Formula	Space group	Functional	Volume [Å³ per atom]	observed
Ga8Ni9Mg2	R-3m, #166	DFT (r2SCAN)	13.3	-
cesium tetramolybdate (Cs2Mo4O13)	P63, #173	r2SCAN+U	19.7	-
Ge4Te3S	R-3m, #166	r2SCAN+rVV10	26.9	-
ThRu2Os2As10P2	C2/m	DFT (PBEsol)	17.6	-
Zn2CdGe3As2P4	Fdd2, #43	DFT (r2SCAN)	21.6	-
copper pyrovanadate (Cu2V2O7)	Fdd2, #43	r2SCAN+U	12.8	volume = 12.67 Å³/atom (diffraction)
Ta4CN	C2/m, #12	DFT (r2SCAN)	13.6	-
V3Cu4Li5S12	P222, #16	hybrid DFT (HSE06)	23.4	-
W2VSe2S2	P-1, #2	r2SCAN+rVV10	17.4	-
Mg2GeS3	P-3m1, #164	HSE06+D3	17.7	-
V2GaLaSr2O9	C2, #5	r2SCANh	11.5	-
HfLuN2	I41/amd, #141	DFT (PBEsol)	12.0	-